According to HSE06, the (11-20) surface of In3AlAs2Sb2 (P3m1) (10.9 Å film) (remark: doubtful: it includes the strain energy of another functional's geometry) has a surface energy per unit area of 0.32 J/m2. At the vdW-DF level, tin incorporated on the germanium sublattice (Sn_Ge) in Cs2GeSb2 (No. 15) (1 in 6) (remark: doubtful: it includes the strain energy of another functional's geometry) shows a substitution energy of -0.17 eV. At the r²SCAN+SOC level, antimony incorporated on the silicon sublattice (Sb_Si) in IrNiSi (No. 216) (1 in 8) shows a substitution energy of 2.37 eV. According to r2SCAN, CuAuO2 (No. 98) has a lattice constant a of 4.388 Å and a unit cell dimension c of 10.62 Å. At the PET-OMAD-S (machine-learned potential) level, a neutral Ti-on-Pd antisite (next to 8 Pd and 4 Ti) in TiPd6In (P4/mmm) (32-atom cell, from the pure elements) shows a defect formation energy of -0.17 eV. According to PET-OMat-S (machine-learned potential), Mo3WCo2Ni8Cu2 (No. 139) has a K0 of 218 GPa. According to r²SCAN+rVV10, selenium incorporated on the tellurium sublattice (Se_Te) (site 1 of 6) in TiMo3S2Te6 (No. 156) (1 in 24) has a lattice constant a of 3.470 Å, a unit cell dimension c of 27.37 Å, a mean dopant-site bond length (CN = 3) of 2.512 Å and a per-atom volume change ΔV/V0 of -0.478 %. At the r2SCAN level, manganese incorporated on the iron sublattice (Mn_Fe) in CuFeI4 (No. 5) (1 in 6) shows a net spin magnetic moment per cell of 1 Bohr magnetons and a highest spin moment of any atom of 4.374 Bohr magnetons. At the SOGGA level, CoIrPd6Zn8 (No. 139) shows a V/N of 13.2 Å³/atom. According to r2SCAN, Mg4SnSe3Te2 (Cm) has a median photon energy hν for optical transitions of 4.260 eV. According to HSEsol, MgPdGa (No. 62) has a DOS near EF (about ±0.4 eV) of 0.260 states/eV per atom. At the LDA level, the (001) surface of Y3Cu4Si2 (C2/m) (7.7 Å film) shows a vacuum work function of 3.97 eV. At the HSE06 level, a neutral silver vacancy defect (Vac_Ag) (site 3 of 3) in Ca2Ag4ZnAl3 (No. 115) (30-atom cell) shows a DOS near EF (about ±0.4 eV) of 0.405 states/eV per atom. At the HSE12s level, the anatase TiO2 (101) surface (No. 141) (7.0 Å film) shows a calculated energy gap of 4.81 eV. Experimentally, bulk TiO2 (anatase, I41/amd) has a band gap of 3.2 eV. According to rSCAN, a neutral interstitial copper atom (Cu_i) in Ge3P4 (No. 215) (28-atom cell, Ge-rich) (remark: doubtful: it includes the strain energy of another functional's geometry) has a defect formation energy of -0.64 eV. At the HSE06 level, glaserite-type K3NaMo2O8 (No. 164) shows a lattice constant a of 6.081 Å and a unit cell dimension c of 7.671 Å. At the PBEsol level, phosphorus incorporated on the selenium sublattice (P_Se) in Al2GeSe (No. 122) (1 in 10) shows a substitution energy of 0.99 eV. At the HSE06 level, Ni8ZnSi2 (No. 71) shows a calculated energy gap of 0.00 eV. According to HSE06, Co2AgCu (No. 139) (remark: doubtful: it includes the strain energy of another functional's geometry) has a formation energy from the elements of 0.12 eV atom⁻¹. According to PET-OMat-S+D3(BJ) (machine-learned potential), a sheet of YHBrI (P63mc) (2 layers) has a cleavage energy of 0.28 J/m2. At the SOGGA level, the (11-20) surface of La3GeS2 (P-3m1) (4.2 Å film) (remark: doubtful) shows a DOS near EF (about ±0.2 eV) of 0.479 states/eV per atom. At the LDA level, the (100) surface of Hg3ZnSe4 (I-42m) (12.0 Å film) shows an E_vac − E_VBM of 5.87 eV. At the SevenNet-0 (machine-learned potential) level, a neutral selenium vacancy defect (Vac_Se) (site 1 of 2) in SnSSe (No. 160) (24-atom cell, from the pure elements) (remark: doubtful) shows a defect formation energy of 0.65 eV. At the PBEsol level, a neutral chromium vacancy defect (Vac_Cr) in Cr2RhN (No. 187) (36-atom cell) shows a DOS near EF (about ±0.4 eV) of 0.931 states/eV per atom. According to optPBE-vdW, a neutral hafnium vacancy defect (Vac_Hf) (next to 9 Ag and 1 Pd) in Hf2PdAg3 (No. 99) (24-atom cell, from the pure elements) has a defect formation energy of 1.24 eV. At the LDA level, the (110) surface of Sc4Zr5 (I4/mmm) (6.7 Å film) shows a DOS near EF (about ±0.2 eV) of 1.841 states/eV per atom. According to MS1, the (11-20) surface of Hg4ZnSe2Te3 (R3m) (8.9 Å film) has a calculated energy gap of 0.87 eV. At the PBEsol level, a neutral bromine vacancy defect (Vac_Br) (site 1 of 4) in PBr5 (No. 57) (48-atom cell) shows a mean outward NN displacement Δr around the defect of -0.161 Å and a largest displacement magnitude among host-lattice atoms of 0.168 Å. At the r2SCAN level, Co3Cu (No. 187) shows a lattice constant a of 2.472 Å, a unit cell dimension c of 8.258 Å, a D_calc of 9.135 g/cm^3, a ⟨dNN⟩ of 2.463 Å and a mean nearest-neighbour (NN) distance of copper for a coordination number of 12 of 2.515 Å. At the LDA level, MnPd2O6 (No. 162) shows a magnetic moment of 0.33 μ_B/atom. At the LDA level, La4RuCu3 (Pmm2) shows a DOS near EF (about ±0.4 eV) of 0.880 states/eV per atom. At the r2SCAN level, the SnZrS3 (010) surface (No. 62) (3.7 Å film) shows a conduction band minimum below the vacuum level of 4.15 eV.